Within hybrid DFT (HSE06), monoclinic Ag3HfF7 (space group Cm) (+1.2% [100] uniaxial strain) is found to have a calculated Eg (direct) of 3.490 eV.
Within HSE06+D3(BJ), C3I6 (space group P-1) is found to have a calculated Eg (direct) of 1.709 eV.
Within r2SCAN+rVV10, monoclinic CAsF5N2OS2 (space group P21/c) is found to have a calculated Eg (direct) of 3.001 eV.
rhombohedral ordered HgSe0.8Te0.2 (space group R3m) was studied in PBEsol0 (remark: doubtful: the k-mesh, or the interpolation on it, may be too coarse), where its calculated Eg (direct) equals 0.258 eV.
Within hybrid DFT (HSE06), tetragonal ordered Mg0.25Cd0.75Te (space group I-42m) (+0.75% (110) biaxial strain) is found to have a calculated Eg (direct) of 1.855 eV, a direction-averaged hole mass mh (harmonic mean) of 0.306 m0, an energy relative to the unstrained structure of 0.648 meV per atom and a mean in-plane stress (negative in compression) of 0.483 GPa.
Within DFT-LDA, orthorhombic elemental chlorine (space group Cmce) is found to have a calculated Eg (direct) of 1.700 eV.
Within DSH, monoclinic NaP3O8 (space group C2/m) is found to have a calculated Eg (direct) of 9.697 eV.
Within DFT (PBEsol), trigonal ordered Ca0.5Sr0.5Sc2O4 (space group P-31m) is found to have a calculated Eg (direct) of 3.488 eV.
monoclinic C16H11BrO (space group P21/c) (at a pressure of 0.5 GPa) was studied in HSE06+D3, where its calculated Eg (direct) equals 2.704 eV and its direction-averaged hole mass mh (harmonic mean) equals 3.895 m0.
Experiment gives YTaO4 (C2/c) a band gap of 5.0 eV (transmittance). Within DFT (PBEsol), monoclinic yttrium orthotantalate (space group P21) is found to have a calculated Eg (direct) of 3.280 eV.
Within DFT (r2SCAN), orthorhombic ordered Hf1.5Zr0.5N2O (space group Amm2) is found to have a calculated Eg (direct) of 2.600 eV.
Within hybrid DFT (HSE06), tetragonal ordered Ga0.5Al0.5S (space group I4/mcm) is found to have a calculated Eg (direct) of 0.894 eV.
Within mBEEF, cubic BaSrInSbO6 (space group F-43m) (in the unit cell of BaSrNiSbO6) is found to have a calculated Eg (direct) of 3.015 eV.
Within rVV10, SbO2IF8 (space group P21/c) is found to have a calculated Eg (direct) of 1.980 eV.
When GaTe0.5Se0.5 (alloy, monoclinic, C2/m) is measured, the band gap is 1.8 eV (nanostructure, photoluminescence). Within DFT-LDA, hexagonal ordered GaTe0.5Se0.5 (space group P63mc) (-0.8% (0001) biaxial strain) is found to have a calculated Eg (direct) of 0.467 eV.
In experiments on TlCl (Pm-3m), the smallest direct gap is 3.42 eV. Within hybrid DFT (HSE06), rock-salt TlCl (space group Fm-3m) is found to have a calculated Eg (direct) of 3.326 eV.
Within OFR2, monoclinic Si2H2Cl4 (space group P21/c) (in the unit cell of Ge2H2Cl4) is found to have a calculated Eg (direct) of 4.611 eV.
Within hybrid DFT (HSE06), In2Ga2Al3As7 (space group R3m) (on the lattice of In2Ga2Al3P7) is found to have a calculated Eg (direct) of 1.519 eV and a median optical transition energy E_med of 5.251 eV.
PbSnCdSe3 (space group Imm2) was studied in GW (G0W0 from r2SCAN), where its calculated Eg (direct) equals 1.143 eV.
Within r2SCAN+rVV10, monoclinic H8Zn3P2O12 (space group P21/c) is found to have a calculated Eg (direct) of 4.936 eV.
Within GW (G0W0 from r2SCAN), rhombohedral Ag7Zr6F31 (space group R-3) (+1% [11-20] uniaxial strain) is found to have a calculated Eg (direct) of 5.869 eV.
trigonal GeSc4Se7 (space group P-3m1) (+2.25% [11-20] uniaxial strain) was studied in vdW-DF-C09, where its calculated Eg (direct) equals 1.357 eV.
In experiments on unstrained BaTiO3 (tetragonal, P4mm), the smallest direct gap is 3.13 eV (single crystal, 298 K, from k^2 extrapolation, optical absorption edge). orthorhombic barium metatitanate (space group Amm2) (sheared by +3% between the [010] and [100] axes) was studied in DD-RSH-CAM, where its calculated Eg (direct) equals 5.471 eV.
LaPtSbO6 (space group P312) was studied in hybrid DFT (HSE06), where its calculated Eg (direct) equals 4.235 eV.